DFT results

Crystal	Space group	Case	Method	Remark	Result	experimental value
ordered Sn₀.₅Si₀.₃₇₅Ge₀.₁₂₅	No. 8	-	PET-OMat-S (machine-learned potential)	-	volume per atom 28.4 A^3/atom	-
Mo₃CrN₄	No. 164	(10-10) slab, 7.4 Å thick film	DFT-LDA	doubtful	average DOS within approximately ±0.2 eV of the Fermi level 0.723 states/eV per atom	-
BiSbI₆	No. 146	2D form, number of layers: 2	PBEsol+D3	-	ionization potential 5.94 eV	-
LuAgSe2	P212121	(001) surface, 13.4 Å film	r²SCAN	-	computed Eg (direct) 1.703 eV	-
ZrPtSi₂	No. 31	Cu_Pt, 1 out of 8	r²SCAN	doubtful: it includes the strain energy of another functional's geometry	substitutional energy 1.59 eV	-
I-copper tungsten sulfide	-	-	PET-OMAD-S+D3(BJ) (machine-learned potential)	-	volume per atom 19.3 A^3/atom	-
FeS	P4/nmm	neutral S vacancy, 32-atom cell	PBE+D3(BJ)	-	average DOS within approximately ±0.4 eV of the Fermi level 0.629 states/eV per atom; DOS spin polarization near EF -11.59 %; total spin moment per cell 4.46 μB; largest on-site spin moment 1.525 μB	-
magnesium monoxide	No. 225	N_O, 1 out of 16	GGA-PBEsol	-	substitutional energy 6.06 eV	-
MgCuAg	No. 74	-	DFT-LDA	-	average DOS within approximately ±0.4 eV of the Fermi level 0.375 states/eV per atom	-
A-type yttrium sesquioxide	No. 164	-	r2SCAN+D3(BJ)-ATM	-	hole effective mass (harmonic mean over directions) 0.952 m_e	-
ScNiSi	No. 62	(010) slab, 4.0 Å thick film	PET-OMat-S (machine-learned potential)	-	γ_surf 1.71 J/m2	-
GeSi₃C₃Sn	No. 156	Ga_Ge, 1 out of 4	RPBE	doubtful: it includes the strain energy of another functional's geometry	substitutional energy -0.07 eV	-
indium(II) telluride	No. 58	-	GGA-PBE	-	computed band-gap energy 0.31 eV	InTe (I4/mcm): band gap 0.22 eV (polycrystal, optical absorption)
rock-salt burnt lime	No. 225	(001) slab, 14.5 Å thick film	GGA-PBE	-	E_vac − E_CBM 1.14 eV	CaO (Fm-3m): electron affinity 0.8 eV (approximate)
rutile VO2	P42/mnm	(001) surface, 7.0 Å film	GGA-PBEsol	-	net magnetization 0.20 Bohr magnetons per atom	-
CdZnS2	P3m1	Se substituting for S (next to 1 Cd and 3 Zn), 1 in 18	DFT-LDA	doubtful: it includes the strain energy of another functional's geometry	substitutional energy 0.35 eV	-